First-principles data

Formula & Symmetry & System & Theory & Remark & Result & experimental value \\
\hline
Tl2Hg3Te4 & C2/c & - & RPBE & it relaxed far from the starting structure & lattice constant a 14.606 Å; lattice constant b 7.366 Å; lattice constant c 19.336 Å; cell angle β 112.79 degrees & - \\
B2 cesium auride & - & r2SCAN-optimized structure & hybrid DFT (HSE06) & - & calculated least direct gap 1.82 eV & - \\
monoclinic thallium gallium diselenide & C2/c & - & PBE0 & - & calculated least direct gap 2.81 eV & - \\
cubic BaF2 & Fm-3m & - & MS2 & - & bulk modulus 59 GPa & bulk modulus 58.1 GPa (adiabatic) \\
Tl2Hg3S4 & C2/c & - & DFT-PBE & it relaxed far from the starting structure & volume 29.7 Å³ per atom & volume 25.07 Å³/atom (293 K, diffraction) \\
defect chalcopyrite cadmium thiogallate & - & r2SCAN-optimized structure & G0W0@r2SCAN & - & calculated least direct gap 3.71 eV & smallest direct gap 3.25 eV (thiogallate, 300 K, forbidden transition, optical) \\
CsTbCdSe3 & Cmcm & - & MS2 & - & volume 31.7 Å³ per atom & volume 31.23 Å³/atom (153 K, diffraction) \\
magnesium silicide & Fm-3m & - & PBE+D3 & - & longitudinal speed of sound 7.78 km/s; transverse speed of sound 4.90 km/s; Debye temperature 586 K & Debye temperature 578 K (from elastic constants, from measured elastic constants) \\
lutetium manganite & P63cm & - & DFT (r2SCAN) & - & lattice constant a 6.007 Å; lattice constant c 11.387 Å & a = 6.046, c = 11.394 Å (hexagonal YMnO3 type) \\
zircon-type erbium orthovanadate & - & - & DFT-PBE & - & volume 13.3 Å³ per atom & volume 13.17 Å³/atom (diffraction) \\
zinc-blende CdTe & F-43m & - & r2SCAN+D3 & - & isotropic shear modulus 13.9 GPa; isotropic Young's modulus 37.5 GPa; isotropic Poisson's ratio 0.352; elastic constant C11 53.0 GPa; elastic constant C12 36.7 GPa; elastic constant C13 36.7 GPa & shear modulus 14.2 GPa, Young's modulus 35.9 GPa (ceramic, 298 K, hot pressed), Poisson's ratio 0.41 (zincblende), C11 53.5 GPa (300 K), C12 36.7 GPa (cubic) \\
cervantite (diantimony tetroxide) & - & - & optB86b-vdW & - & volume 13.2 Å³ per atom & volume 12.90 Å³/atom (diffraction) \\